First-principles data

Within r²SCAN, rhombohedral LaY$_{3}$Se$_{4}$ (R$\bar{3}$m, rhombohedral) is found to have a bulk resistivity at room temperature of 35 μΩ-cm.
Within r²SCAN, hexagonal CaAu$_{2}$In (P6$_{3}$/mmc, hexagonal) is found to have a theoretical density of 10.26 g cm⁻³, a formation energy with respect to competing phases of 1 meV per atom, an energy of cohesion of 3.51 eV/atom and an electronic density of states at the Fermi level N(E$_{F}$) of 0.37 per eV per atom.
Within r²SCAN, CeOs2RhB2 (Cmmm) is found to have a mean atomic volume of 13 A^3/atom.
A (10$\bar{1}$1)-oriented surface of hexagonal Co$_{3}$N (P6$_{3}$22, hexagonal) was studied in r²SCAN, where its surface energy σ equals 1.8 J/m^2.
Within rev-vdW-DF2, Nb2AuAl3 (P4/mmm) is found to have a mean atomic volume of 16 A^3/atom.
Within Boltzmann transport with scattering in proportion to the density of states (r2SCAN's bands fitted to HSE06's, with spin-orbit coupling), rhombohedral ScSb$_{3}$Te$_{6}$ (R$\bar{3}$m, rhombohedral) (temperature: 900, bands: hse06) is found to have an undoped Seebeck coefficient at 900 K (scattering rate proportional to the DOS) of -216 μV/K.
Within r2SCAN, without spin-orbit coupling, averaged at 300 K, over all directions, wurtzite CdS (P6$_{3}$mc, hexagonal) is found to have an average hole effective mass of 1.24 m₀. Experimentally, it has a hole mass of 0.8 m_e (wurtzite).
wurtzite-stannite Cu$_{2}$HgSiS$_{4}$ was studied in DD-RSH-CAM with spin-orbit coupling, where its calculated E$_{gap}$ equals 2.1 eV.
Within Boltzmann equation in r2SCAN+rVV10, tetragonal ordered CuIn$_{0.5}$Al$_{0.5}$Te$_{2}$ (I$\bar{4}$, tetragonal) is found to have a Wigner coherence term as a fraction of the total lattice thermal conductivity at 300 K (r2SCAN, Boltzmann transport) of 0.89 %, a lattice thermal conductivity anisotropy ratio κ$_{max}$/κ$_{min}$ at 300 K (BTE, r2SCAN) of 1.08, a lowest directional κ$_{L}$ at 300 K (r2SCAN, phonon BTE) of 7.85 W/m·K, a mean fractional phonon linewidth at T = 300 K from r²SCAN Boltzmann transport calculations of 1.18 % and a r2SCAN BTE lattice thermal conductivity at 300 K, averaged over x, y and z of 8.28 W/m·K.
cubic Ce$_{3}$Pt$_{3}$Sb$_{4}$ (I$\bar{4}$3d, cubic) (temperature: 600, carriers: electrons, doping: 19) was studied in AMSET, without screening, in r2SCAN with spin-orbit coupling, where its electron mobility at 600 K (AMSET) equals 0.0 cm2/V·s and its thermoelectric power from AMSET for 10¹⁹ electrons/cm³ at 600 K equals 345 μV/K.
monoclinic Pd$_{2}$AsSe (P2$_{1}$/c, monoclinic) was studied in r2SCAN+rVV10, where its plasma energy along the a direction equals 3.11 eV, its ħω_p,b equals 2.63 eV, its plasma energy along the c direction equals 2.89 eV and its largest principal plasma frequency equals 3.69 eV.
sulvanite-type Cu$_{3}$NbTe$_{4}$ was studied in r2SCAN+rVV10, for one domain at 0 K, where its magnitude of the longitudinal piezoelectric coefficient d$_{33}$ along c equals 0.0 pC/N.
tetragonal ScTe$_{4}$ (P4/mcc, tetragonal) was studied in the bands' velocities (r2SCAN, with PBEsol's spin-orbit correction), where its Drude plasma frequency from r2SCAN, SOC-corrected where applicable equals 2.87 eV.
rhombohedral Li$_{6}$TeO$_{6}$ (R$\bar{3}$, rhombohedral) was studied in r²SCAN, where its mean atomic volume equals 10 A^3/atom. Measurements on it find a volume of 9.70 Å³/atom (diffraction).
tetragonal Y$_{2}$W$_{2}$O$_{7}$ (I4$_{1}$/a, tetragonal) was studied in r2SCAN+U, where its bulk modulus B equals 200 GPa.
orthorhombic PtGeSe (Pca2$_{1}$, orthorhombic) was studied in r2SCAN+rVV10, where its theoretical density equals 10.45 g cm⁻³, its formation energy with respect to competing phases equals -201 meV per atom and its energy of cohesion equals 4.92 eV/atom. In experiments on it, the density is 10.52 g/cm³ (orthorhombic, X-ray density).
Within r2SCAN+U with the gap of HSE06, with independent particles, stoiberite (Cu$_{5}$V$_{2}$O$_{10}$) is found to have an extinction coefficient k of the film at 193 nm of 1.03 and an index of refraction of the film at 193 nm of 2.21.
Within r2SCAN+rVV10, KLaNb2O7 (Amm2) is found to have a theoretical density of 4.80 g cm⁻³, a formation energy with respect to competing phases of 57 meV per atom and an energy of cohesion of 6.64 eV/atom.
MgBeS2 (I-42d) was studied in HSE06, where its maximum directional lattice thermal conductivity κ$_{lat}$ at T = 300 K (BTE with HSE06 force constants) equals 26.05 W/m·K.
Within r²SCAN, a (201)-oriented surface of tetragonal Cs$_{3}$IO$_{5}$ (P4/nmm, tetragonal) (remark: perhaps lowered by a distortion) is found to have a surface energy σ of 0.3 J/m^2.
Within r2SCAN+rVV10, RbInTe2 (I4/mcm) is found to have a bulk modulus B of 21 GPa.
triclinic LiMoS$_{2}$ (P$\bar{1}$, triclinic) was studied in HSE06, where its calculated E$_{gap}$ equals 1.6 eV.
tetragonal CuBe$_{2}$GaS$_{4}$ (I$\bar{4}$2m, tetragonal) was studied in r²SCAN, where its phononic thermal conductivity κ$_{ph}$ parallel to the crystallographic a axis at 300 K from the BTE at the r2SCAN level equals 21.30 W/m·K, its κ$_{lat}$,b (300 K, BTE, r2SCAN) equals 21.30 W/m·K, its c-axis lattice thermal conductivity at 300 K from the Boltzmann transport equation with r2SCAN equals 17.55 W/m·K, its thermal-conductivity-weighted median phonon mean free path at 300 K from r2SCAN BTE calculations equals 176.7 nm, its isotopically pure average lattice thermal conductivity at 300 K (r2SCAN, BTE) equals 20.49 W/m·K and its Γ$_{4ph}$/Γ$_{total}$ of heat-carrying phonons at 300 K (r2SCAN, BTE) equals 10.3 %.
cubic Y$_{2}$V$_{2}$O$_{7}$ (Fd$\bar{3}$m, cubic) was studied in r²SCAN, where its mean atomic volume equals 11 A^3/atom.